Task: estimate the r2SCAN+D3(BJ) result for the CaTaNO2 (100) surface (I4/mcm) (10.9 Å thick film).
Answer: ionisation energy 5.18 eV

Task: estimate the r2SCAN result for the (110) surface of Pb4Se3Te (P4/mmm) (15.5 Å film).
Answer: ionisation energy 4.56 eV

Task: estimate the r2SCAN result for the KPbF2Br (100) surface (Cmcm) (11.9 Å thick film).
Answer: ionisation energy 6.52 eV

Task: estimate the HSE12s result for the anatase titania (101) surface (3.5 Å thick film).
Answer: ionisation energy 9.22 eV
Experiment gives it an ionisation energy of 8.07 eV ((101) face, photoelectron spectroscopy).

Q: What does r2SCAN give for a sheet of TiSn4Se10 (C2/m) (2 layers)?
A: The ionisation energy is 6.04 eV.

Q: What does PBEsol give for the (110) surface of YScN2 (I41/amd) (16.6 Å film)?
A: The ionisation energy is 3.07 eV.

Q: What does HSE06 give for a (001) film of SrCo4Ge6 (about 8 Å thick (on the ordered crystal's own axes), with Si for the outermost Ge)?
A: The ionisation energy is 4.47 eV.

Q: What does MGGAC give for the (100) surface of SrGeV2O8 (C2/m) (8.4 Å film)?
A: The ionisation energy is 6.91 eV.

Q: What does HSE06 give for the Cs2KRhCl6 (110) surface (Fm-3m) (7.4 Å thick film)?
A: The ionisation energy is 6.45 eV.

Q: What does sX-LDA give for the ytterbium(II) bromide (110) surface (Pnnm) (9.3 Å thick film) (remark: 4f levels left out)?
A: The ionisation energy is 8.15 eV.

Q: What does HSE12s+SOC give for a sheet of Ca2HgBr6 (C2/m) (1 layer)?
A: The ionisation energy is 7.99 eV.

Q: What does LDA give for the Cs3GaF6 (11-20) surface (R-3) (13.4 Å thick film)?
A: The ionisation energy is 6.84 eV.

Task: estimate the r2SCAN result for the KScTi2O6 (001) surface (C2/c) (8.8 Å thick film).
Answer: ionisation energy 6.12 eV

Q: What does TASK give for the hafnium germanate (110) surface (I41/amd) (11.8 Å thick film)?
A: The ionisation energy is 8.12 eV.

Task: estimate the r2SCAN+D3(BJ) result for a sheet of AgS2 (Fmmm) (2 layers).
Answer: ionisation energy 5.51 eV

Q: What does r2SCAN give for the Ba2HfOS3 (010) surface (Immm) (12.4 Å thick film)?
A: The ionisation energy is 4.32 eV.

Task: estimate the TASK result for the (11-20) surface of MgPbSnSe3 (P3m1) (6.2 Å film).
Answer: ionisation energy 4.50 eV

Task: estimate the r2SCAN result for the (010) surface of Cd4HgS3Te2 (Cm) (8.6 Å film).
Answer: ionisation energy 5.81 eV

Q: What does MS1 give for the (11-20) surface of Pb2CdSeTe2 (P3m1) (4.4 Å film)?
A: The ionisation energy is 5.00 eV.

Q: What does HSE06 give for an atomically thin sheet of ordered Hf0.5Zr0.5S0.5Se1.5?
A: The ionisation energy is 6.34 eV.

Task: estimate the r2SCAN result for the CaMgSb (100) surface (I4/mmm) (4.4 Å thick film).
Answer: ionisation energy 3.54 eV

Task: estimate the LDA result for a sheet of MgB2F8 (C2/m) (2 layers).
Answer: ionisation energy 10.40 eV

Task: estimate the PBEsol result for the (100) surface of Cs2PdHgCl6 (I4/mmm) (3.7 Å film).
Answer: ionisation energy 5.74 eV

Q: What does TASK give for an atomically thin sheet of 3R-tungsten disulphide (R3m) (layer count 4) (remark: doubtful)?
A: The ionisation energy is 5.27 eV.
Experiment gives WS2 (R3m) an ionisation energy of 5.74 eV (film, 1 layer).

Q: What does HSE06 give for an atomically thin sheet of stannous bromide (P-3m1) (1 ML)?
A: The ionisation energy is 7.01 eV.

Task: estimate the rVV10 result for an atomically thin sheet of indium sulphide (Cm) (1 ML) (remark: doubtful).
Answer: ionisation energy 6.76 eV

Q: What does vdW-DF3-opt1 give for the Cd2HgS2Te (100) surface (I-4m2) (10.8 Å thick film)?
A: The ionisation energy is 5.44 eV.

Task: estimate the HSEsol result for a (001)-oriented slab of Na2TiO3 (about 8 Å thick, with silver in place of the outermost sodium).
Answer: ionisation energy 7.04 eV

Q: What does r2SCAN+D3(BJ)-ATM give for the RbScS2 (11-20) surface (R-3m) (7.6 Å thick film)?
A: The ionisation energy is 4.69 eV.

Q: What does r2SCAN+D3(BJ) give for the corundum-type titanium sesquioxide (11-20) surface (10.1 Å thick film)?
A: The ionisation energy is 3.83 eV.

Q: What does r2SCAN+SOC give for the (11-20) surface of CdZn2STe2 (P3m1) (6.4 Å film)?
A: The ionisation energy is 5.59 eV.

Task: estimate the HSE06 result for the TiTaO4 (001) surface (P2/c) (5.0 Å thick film).
Answer: ionisation energy 4.40 eV